Simulation summary

Q: What does PBE+D3(BJ) give for ZrSe2 (P-3m1)?
A: The ρ_calc is 5.708 g cm⁻³, the average nearest-neighbor distance ⟨d_NN⟩ is 2.681 Å, the a-axis length is 3.730 Å, the unit-cell parameter c is 6.017 Å and the mean Zr–neighbor distance (6 nearest neighbors) is 2.681 Å.
In the lab, it shows a density of 5.48 g/cm³ (hexagonal) and a = 3.8, c = 6.19 Å (CdI2 type (C6)).

Q: What does GGA-PBEsol give for cubic LaTiO3?
A: The ρ_calc is 6.537 g cm⁻³, the average nearest-neighbor distance ⟨d_NN⟩ is 2.115 Å, the a-axis length is 3.907 Å and the mean Ti–neighbor distance (6 nearest neighbors) is 1.954 Å.
In experiments on it, a = 3.92 Å (diffraction).